Calculated properties

crystal; symmetry; system; functional; remark; computed bandgap energy [eV]; lab value
Sc₂FeVO₆; R3, No. 146; -2.4% biaxial strain in the (0001) plane; optB86b-vdW; -; 0.00; -
Sc6AlGaO; P42/mmc; -; HSE06; -; 0.00; -
CrBr2; C2/m; -; HSE06; -; 3.03; -
NbRh₂Zn; Fm3̄m, No. 225; -; GGA-PBEsol; -; 0.00; -
Au₂CdGeS₄; Pmn2₁, No. 31; on the lattice of Ag2CdGeS4; LAK; -; 1.66; -
Cr₂O₃; Immm, No. 71; spins up-up-down; HISS; -; 4.71; Cr2O3 (R-3c): band gap = 3.4 eV
Nb₂WMoSe₈; Pmm2, No. 25; +0.75% uniaxial strain along [100]; rev-vdW-DF2; -; 0.00; -
CdSn₂HgSe₄; P2/m, No. 10; on the lattice of MgSn2HgSe4; HSE06; -; 0.00; -
BaSr₂CaS₄; Cmmm, No. 65; -; TPSS; -; 2.38; -
MnSn2; I4/mcm; +2.4% uniaxial strain along [001]; v2-sregTM; -; 0.00; -
Mg₂SnSiN₄; I4̄2m, No. 121; -0.5% uniaxial strain along [001]; r²SCAN; -; 1.86; -
RbInS₂; R3̄m, No. 166; -; HSE06; -; 2.94; -
HfTi₇O₁₆; P1, No. 1; -; GW (G0W0@r2SCAN); -; 3.88; -
Mo₂VReS₈; Imm2, No. 44; +2.4% biaxial strain in the (010) plane; rev-vdW-DF2; -; 0.25; -
Ti4SnSiC2; P-6m2; -; HSE06; -; 0.00; -
Ti6RuCu; I4/mmm; -; PBEsol+DMFT; -; 0.00; -
C₃H₆CrN₂O₆; P2₁/m, No. 11; at 0.5 GPa; mBEEF; -; 1.45; -
Zr₂IrNi₃Si₄; P4̄m2, No. 115; +1% biaxial strain in the (001) plane; TPSS; -; 0.00; -
C₉H₈BrNO₂; P1̄, No. 2; at 6 GPa; r2SCANh; -; 2.20; -
AuAl2S3I; Cm; -; DD-RSH-CAM; -; 2.92; -
SrNiO₃; P6₃mc, No. 186; -; SCAN0; -; 4.09; -
MgLa₃O; Pm3̄m, No. 221; at 0.5 GPa; GGA-PBEsol; -; 0.00; -
ScGaB₂O₆; R3̄, No. 148; -; HSE06; -; 6.50; -
PS; C2/m, No. 12; on the lattice of AsS; HSE06+D3(BJ); -; 0.52; -
GaAl₂PAs₂; Imm2, No. 44; -3% biaxial strain in the (100) plane, other dimensions held; GW (G0W0@PBEsol); -; 1.70; -
RuIr; Pmma; -; PBEsol+DMFT; -; 0.00; -
BaTi₂InO₆; Cm, No. 8; -; GGA-PBEsol; doubtful: the gap is so narrow that the bands may be crossed or inverted; 0.12; -
Ca2Cu5Al2; P4/mmm; -; optPBE-vdW; -; 0.00; -
BaMgZnGa2; C2; -; MS-PBEl; -; 0.00; -
TaPdTe₄; Cm, No. 8; +1% biaxial strain in the (100) plane, other dimensions held; LDA; -; 0.00; -
Ca₂SF₂; P3̄m1, No. 164; -; DSH; -; 6.17; -
BeO; Fm-3m; -; GGA-PBEsol; -; 8.23; BeO (wurtzite, P63mc): band gap = 10.6 eV